Computed values

Within HSE06, the η-manganese(II) nitride (101) surface [I4/mmm] (8.2-Å-thick slab) (remark: not the ground state) is found to have a largest spin moment on one atom of 4.042 μB.

Within HLE17, a v$_{Ca}^{0}$ center in CaNi$_{2}$P$_{2}$O$_{8}$ [R-3] (supercell of 52 atoms) (remark: doubtful) is found to have a net spin moment of the cell of 2.019 μB and a largest spin moment on one atom of 1.645 μB.

Within PET-MAD-S 1.6 (machine-learned potential), an In$_{Ga}$ center in SrCaPdGa [C2] (on 1 of 7 sublattice sites) is found to have a substitution energy of 0.20 eV.

La4PS3 [I4/mmm] was studied in SevenNet-l3i5 (machine-learned potential), where its elastic constant C44 equals 19.76 GPa, its highest zone-centre vibration of the computed cell equals 262.4 cm⁻¹, its Poisson's ratio (Hill average) equals 0.313, its longitudinal speed of sound in a polycrystal equals 4.765 km/s, its transverse speed of sound in a polycrystal equals 2.488 km/s and its elastic Debye temperature equals 279.6 K.

Hg2Zn3S5 [Cm] was studied in rev-vdW-DF2, where its theoretical widest gap near the Fermi level equals 0.629 eV and its theoretical gap between filled and empty levels equals 0.629 eV.

U$_{2}$Ir$_{2}$In [P4/mbm] was studied in PBEsol, where its lattice constant a equals 7.599 Å, its lattice constant c equals 3.457 Å, its density equals 16.22 g/cm³, its mean distance to the nearest neighbour equals 2.779 Å and its shortest distance between two atoms equals 2.735 Å. Measurements on it find a = 7.596 Å (X-ray diffraction).

The (001) surface of AgCuAu2Sn2 [Immm] (13.5 Å film) was studied in rev-vdW-DF2, where its work function equals 4.48 eV.

the BaAg$_{2}$SiSe$_{2}$Te$_{2}$ (110) surface [Fmm2] (7.3-Å-thick slab) was studied in PBEsol, where its electron affinity equals 3.57 eV.

Within SCAN, dinickel boride [Fm-3m] is found to have a density of states within about 0.4 eV of the Fermi level of 0.393 states/eV per atom.

the FeCu$_{8}$ (001) surface [I4/mmm] (3.5-Å-thick slab) was studied in HSE06 (remark: not the ground state; doubtful), where its density of states within about 0.2 eV of the Fermi level equals 0.311 states/eV per atom.

Within PBEsol+DMFT, Nb$_{2}$WSi$_{4}$Ge$_{2}$ [C2] is found to have a largest lasting moment of a d shell in the paramagnet of 0.086 μB, a largest instantaneous moment of a d shell of 1.713 μB and a mass enhancement of the quasiparticles of 1.050.

Within WC, the (100) surface of Cs3AgF4 [Immm] (10.1 Å film) is found to have an electron affinity of 1.13 eV.